Simulation summary

Q: What does r2SCAN+rVV10 give for As2BaSn [I4/mcm]?
A: The formation energy per atom is -0.80 eV per atom.

Q: What does r2SCAN give for Al2Co5Ru3 [P4/mmm]?
A: The mean atomic volume is 12.3 Å³/atom.

Q: What does r2SCAN give for BiO2SSb [P21]?
A: The bulk modulus is 21 GPa.

Q: What does r2SCAN give for Al4B32BaGe2TiW29 [P2/m]?
A: The γ (most stable face and termination) is 0.61 J m⁻² and the Φ (lowest-energy face, lowest-energy termination) is 1.45 eV.

Q: What does the study of a defect in HSE06 (with r2SCAN's lattice and size correction) give for O vacancy in SrLaZnSbO6 [P-1]?
A: The energy distance from the anion vacancy's deepest charge transition level to the closer band edge with the HSE06 hybrid functional is 1.75 eV and the HSE06 donor ionization energy is 1.75 eV.

Task: estimate the r2SCAN result for LaPd3Si2 [P6/mmm].
Answer: calculated density 8.02 g/cc, E_compound − E_competing phases 146 meV/atom, cohesive energy (E_coh) 5.02 eV per atom and DOS at E_F 0.88 per eV per atom

Q: What does r2SCAN+U give for Mo2O7Zn [P-421m] (spin-paired calculation)?
A: The mean atomic volume is 15.6 Å³/atom.

Task: estimate the HSE06 result for Be3N4Y2 [Fmmm].
Answer: computed direct band gap 1.79 eV and computed band gap with SOC 1.74 eV

Task: estimate the r2SCAN result for the (10-12) surface of Sc7Ta8N16 [P-3m1].
Answer: γ_surf 2.42 J m⁻²

Q: What does r2SCAN give for Bi6O14Ti [R32]?
A: The formation energy per atom is -1.34 eV per atom.

Task: estimate the r2SCAN result for a Ba7CsNb4O24Sc4(100) slab [P-43m].
Answer: γ_surf 0.97 J m⁻²

Q: What does r2SCAN+rVV10 give for Ba2CdSbP [Cmc21]?
A: The mean atomic volume is 34.0 Å³/atom.

Q: What does r2SCAN+rVV10 give for TlBr [Cmcm]?
A: The mean surface energy of the equilibrium morphology is 0.24 J m⁻², the dominant facet family's share of the equilibrium crystal shape (ECS) area is 35 %, the equilibrium morphology flatness is 1.07, the equilibrium crystal shape (ECS) elongation is 1.1, the Wulff shape sphericity Ψ is 0.92 and the nanoparticle formation energy (size 5 nm) is -0.882 eV per atom.

Task: estimate the r2SCAN result for a Pd4Sn(001) slab [I4/m].
Answer: electron work function 4.75 eV

Q: What does r2SCAN give for a BaBi2Tc4Ti6(001) slab [P4/mmm] (alternate slab termination)?
A: The γ_surf is 0.75 J m⁻².

Q: What does r2SCAN+U with independent particles and HSE06's gap give for Cs3Mo2O24S6V [P-3] (gap: HSE06, wavelength: 589, thickness: 500)?
A: The α at λ = 589 nm is 0.00 per μm, the maximum theoretical power conversion efficiency (PCE) of a solar absorber layer 500 nm thick is 3.6 % and the ion-clamped dielectric constant within the independent-particle approximation (IPA) is 2.78.

Task: estimate the r2SCAN result for BiPbPd5 [I4/mmm].
Answer: calculated density 12.62 g/cc, E_compound − E_competing phases 22 meV/atom, cohesive energy (E_coh) 3.93 eV per atom and DOS at E_F 0.38 per eV per atom

Task: estimate the r2SCAN+U result for Cu3O4P [P-43n].
Answer: mean atomic volume 10.8 Å³/atom

Task: estimate the r2SCAN result for LaBiOS2 [P21/m].
Answer: bulk modulus 50 GPa

Q: What does HSE06 give for CuGaO2 [Pna21] (no spin)?
A: The computed electronic band gap is 1.14 eV.
In the lab, CuGaO2 (Pna21) shows a band gap of 1.47 eV (powder, diffuse reflectance absorption edge).

Q: What does r2SCAN give for fcc Fe?
A: The largest atomic magnetic moment is 2.93 μB, the magnetization is 2.70 T, the magnitude of the spin polarization at the Fermi level is 65 % and the energy of the lowest non-ferromagnetic order relative to the ferromagnetic state is 296 meV per magnetic atom.
In experiments on Fe (Fm-3m), the ordered moment is 0.7 μB (fcc, for Fe, metastable fcc phase). In experiments on Fe (fcc, Fm-3m), the saturation moment per atom is 2.5 μB (film, metastable fcc, epitaxial, high-spin, lattice constant 3.65 A).

Task: estimate the r2SCAN+rVV10 result for BiInNa2Te4 [R-3m].
Answer: shear modulus G 20 GPa and Young modulus 49 GPa

Task: estimate the r2SCAN+rVV10 result for Ba16Hf8S35 [P1].
Answer: mean atomic volume 26.9 Å³/atom

Task: estimate the HSE06 result for N8Re2Zn5 [I-4m2].
Answer: mean atomic volume 12.9 Å³/atom

Q: What does r2SCAN+rVV10 give for a Ba7Bi2Te4(1-10) slab [P1] (remark: may be polar)?
A: The γ_surf is 0.58 J m⁻².

Q: What does r2SCAN give for CrO5P [Pnma]?
A: The largest atomic magnetic moment is 0.78 μB, the magnetization is 0.00 T and the energy of the lowest non-ferromagnetic order relative to the ferromagnetic state is -7 meV per magnetic atom.

Task: estimate the r2SCAN result for alpha-V2O5 [Pmmn].
Answer: formation energy per atom -2.47 eV per atom
Experiment gives V2O5 (Pmmn) a formation enthalpy of -373 kcal/mol (298 K).

Q: What does r2SCAN+rVV10 give for RbCaH3 [Pm-3m]?
A: The total magnetic moment per atom is 0.00 μ_B/atom.

Q: What does r2SCAN give for Li11Nb4O16 [Cm]?
A: The mean atomic volume is 9.7 Å³/atom.

Task: estimate the r2SCAN result for a Ba2S3Zn(101) slab [Pnma].
Answer: γ_surf 0.55 J m⁻²

Q: What does r2SCAN+rVV10 give for Cs12O3Te2 [P21/m]?
A: The exfoliation energy (E_exf) is 12.3 meV/Å².

Task: estimate the derived from HSE06, and from the study of self-trapping (r2SCAN, with the carrier's self-interaction removed), with any spin-orbit correction result for As2Ca2O7 [P-1].
Answer: computed bandgap with any SOC correction, minus the depth of the electron polaron level 2.40 eV